formula & symmetry & system & functional & remark & result & measured \\
\hline
tetragonal CaSnTl2 & P4/mmm & - & AM05 & doubtful & mean Fermi velocity 7.075 10⁵ m/s & - \\
MgZnSiO4 & Imma & +2.4% uniaxial strain along [010] & r2SCAN & - & energy relative to the unstrained cell 4.189 meV/atom; uniaxial stress, positive in tension 5.882 GPa & - \\
ZrWO5 & Amm2 & - & r2SCAN & - & volume 14.3 Å³ per atom & - \\
hcp Ru & P63/mmc & -0.5% biaxial strain in the (0001) plane & PBE & - & computed band gap 0.00 eV & unstrained Ru (P63/mmc): band gap 0 eV (a metal, no gap) \\
tetragonal Ge3Si & P-4m2 & - & GFN1-xTB (tight binding) & - & elastic constant C44 42.84 GPa; Poisson's ratio (Hill average) 0.288; Vickers hardness (empirical estimate) 5.397 GPa; longitudinal speed of sound in a polycrystal 5.284 km/s; transverse speed of sound in a polycrystal 2.881 km/s; elastic Debye temperature 333.0 K & - \\
tetragonal AsBaPSr2 & P4mm & - & PBE & - & formation energy -0.92 eV per atom & - \\
Cd2V2O7 & C2/m & -3.6% biaxial strain in the (001) plane, other dimensions held & PBEsol & - & hole mass (harmonic mean over directions) 1.666 m_e; energy relative to the unstrained cell 24.60 meV/atom; mean in-plane stress, positive in tension -7.913 GPa & - \\
orthorhombic Au2InSb3 & Imm2 & - & PET-MAD-S 1.6 (machine-learned potential) & - & formation energy -0.01 eV per atom & - \\
Ga3P2As & P3m1 & +1.6% biaxial strain in the (0001) plane & GFN1-xTB (tight binding) & - & energy relative to the unstrained cell 4.869 meV/atom; mean in-plane stress, positive in tension 2.076 GPa & - \\
cubic CaPb3 & Pm-3m & keeping the LaPb3 lattice & PBEsol & doubtful & density of states within about 0.2 eV of the Fermi level 0.369 states/eV per atom; mean Fermi velocity 5.289 10⁵ m/s & - \\
orthorhombic MoNbSi4TiV & Pmm2 & under biaxial strain of +2.4% in the (010) plane, other dimensions fixed & PBEsol & - & mean distance to the nearest neighbour 2.581 Å; shortest distance from Si to its first shell of neighbours 2.542 Å; longest distance from Si to its first shell of neighbours 3.159 Å & - \\
rhombohedral COV2 & R-3m & (0001) plane strained biaxially by -3% & PBEsol & - & computed band gap 0.00 eV & - \\